AgFeP2O7 (P21/c): theory against experiment

### Volume
| source | value | notes |
|---|---|---|
| r²SCAN+U | 11.96 Å³/atom | calculated |
| lab | 11.80 Å³/atom | 293 K, diffraction |